Simulation summary

Calculations on Lu2O3 in Cmcm (-1% biaxial strain in the (010) plane) with PBEsol yield a calculated band-gap energy of 2.28 eV. In experiments on unstrained Lu2O3 (Ia-3), the band gap is 5.5 eV.

Calculations on NbWMoS₆ in P3m1 with r²SCAN+D3(BJ) yield a mean atomic volume of 18.2 Å³/atom.

With r²SCAN, we obtain for TiNi₆Ga in P4/mmm a lattice parameter along the a axis of 3.568 angstrom, a lattice constant c of 7.035 angstrom, a crystal density of 8.707 g cm⁻³, an avg. NN distance rNN of 2.500 angstrom, a d_min(Ti–first shell) of 2.516 angstrom and a longest Ti bond length in the first coordination shell of 2.523 angstrom.

With r²SCAN+rVV10, we obtain for Sn₄Zn₄Te₃Se₅ in Cmm2 (Cmm2-ordered, unlike-pair fraction 25%) a formation enthalpy of -0.40 eV per atom.

Calculations on stannite-type Cu₂ZnSiTe₄ with HSE06 yield a calculated band-gap energy of 1.13 eV. In the lab, Cu2ZnSiTe4 (I-42m) shows a band gap of 1.47 eV (tetragonal).

Calculations on Mg3Zn3P4 in P-43m with PBEsol yield a calculated band-gap energy of 0.77 eV.

Calculations on Pb₄SSeTe₂ in Imma with r²SCAN yield a lattice parameter along the a axis of 8.913 angstrom, a b of 8.916 angstrom, a lattice constant c of 12.61 angstrom, a crystal density of 7.923 g cm⁻³, an avg. NN distance rNN of 3.098 angstrom and a d_min(S–first shell) of 3.040 angstrom.

With r²SCAN, we obtain for CaRhAs in P213 (at 2 GPa) a lattice parameter along the a axis of 6.321 angstrom, a crystal density of 5.730 g cm⁻³, an avg. NN distance rNN of 2.573 angstrom, a d_min(Ca–first shell) of 3.067 angstrom, a longest Ca bond length in the first coordination shell of 3.877 angstrom and a ΔV/V0 of -2.139 %.

Calculations on palladium diselenide in Fd3̄m with r²SCAN yield a calculated band-gap energy of 0.20 eV. As measured, PdSe2 (layered pentagonal, Pbca) has a band gap of 0.5 eV (optical transmission and reflection).

With PET-MAD-S 1.6 (machine-learned potential), we obtain for Sr₄ZnCdO₆ in C2/m a mean atomic volume of 15.5 Å³/atom.

With r²SCAN, we obtain for Mg₅Pd₄Co in P4/mmm a formation enthalpy of -0.51 eV per atom.

Calculations on BaMg2GaO4F in I4/mcm with HSE06 yield a mean atomic volume of 11.8 Å³/atom.

Calculations on Nb₂CN in P3̄m1 (+1.5% biaxial (101̄0) strain at constant perpendicular cell length) with PBEsol yield a density of electronic states g(E) within roughly 0.4 eV on either side of the Fermi level of 0.408 states/eV per atom, a strain energy of 11.06 meV atom⁻¹ and an average in-plane normal stress (+ tensile, − compressive) of 10.95 GPa.

Calculations on Fe5Pt2PdNi2 in P4/mmm with SCAN+rVV10 yield a density of electronic states g(E) within roughly 0.2 eV on either side of the Fermi level of 0.614 states/eV per atom, a spin polarization P close to the Fermi level of -53.84 % and a highest spin magnetic moment among all atomic sites of 3.142 Bohr magnetons.

With vdW-DF, we obtain for Re3Ge in Pm-3n a formation enthalpy of 0.63 eV per atom.

Calculations on Zr₃Ru₂Pt in P4/mmm (biaxially strained by +1% in the (001) plane) with r²SCAN yield a density of electronic states g(E) within roughly 0.2 eV on either side of the Fermi level of 0.649 states/eV per atom and an average in-plane normal stress (+ tensile, − compressive) of 1.837 GPa.

With r²SCAN+rVV10, we obtain for PdSnSe₄ in C2/m (initial space group C2/m) a smallest separation between any palladium atom and another atom of 2.528 angstrom.

With LDA, we obtain for TaW₃S₅Te₃ in P3m1 (-2.25% biaxial (0001) strain at constant perpendicular cell length) a density of electronic states g(E) within roughly 0.4 eV on either side of the Fermi level of 0.235 states/eV per atom.

With MS1, we obtain for CoPt₃Al₁₂ in P4/mmm (biaxially strained by -1.5% in the (001) plane) a density of electronic states g(E) within roughly 0.4 eV on either side of the Fermi level of 0.395 states/eV per atom and an average in-plane normal stress (+ tensile, − compressive) of -4.404 GPa.

Calculations on Co2PdGeSi2 in P4/mmm (at 12 GPa) with r²SCAN yield a mean atomic volume of 11.5 Å³/atom.

With rev-vdW-DF2, we obtain for HfZrSe2Te2 in P-3m1 a formation enthalpy of -1.09 eV per atom.

With r²SCAN, we obtain for NbMn₈Ru₃ in P3m1 a calculated band-gap energy of 0.00 eV.

With rev-vdW-DF2, we obtain for Al2TeS4 in C2/m a hole effective mass (harmonic mean over directions) of 0.836 m_0, a G_VRH of 15.77 GPa, a Young's modulus (Voigt–Reuss–Hill average) of 38.34 GPa and a ν_VRH of 0.215.

Calculations on Na₂LaRuO₆ in Fm3̄m with MACE-MPA-0 (machine-learned potential) yield a lowest ω_opt(Γ) (< 0 if imaginary) of -137.7 cm^-1.